DFT results

AgCuI2 in #122 / r2SCAN / volume 31.1 Å3/atom
ε-Ti2N in P42/mnm / r2SCAN / volume 12.3 Å3/atom [experiment: volume = 12.37 Å³/atom (diffraction)]
FeTaO4 in I41md / r2SCAN+U / volume 11.1 Å3/atom
low kalsilite (KAlSiO4) / r2SCAN / volume 14.4 Å3/atom [experiment: volume = 14.32 Å³/atom (diffraction)]
BiNbO4 in Pnna / r2SCAN / volume 14.0 Å3/atom [experiment: volume = 13.83 Å³/atom (diffraction)]
Sc3AsN in Cmcm / r2SCAN / volume 16.4 Å3/atom
YNiAl in #189 / r2SCAN / volume 18.1 Å3/atom
Mg3(BO3)2 in Pnnm / r2SCAN / volume 9.3 Å3/atom [experiment: volume = 9.29 Å³/atom (diffraction)]
CaInO2Cl in #12 / r2SCAN / volume 18.2 Å3/atom
barium superoxide (Ba(O2)2) in #15 / r2SCAN / volume 14.4 Å3/atom
CuCd2GaTe4 in #82 / r2SCAN / volume 31.0 Å3/atom
ZnIn2O4 in Imma / r2SCAN / volume 12.6 Å3/atom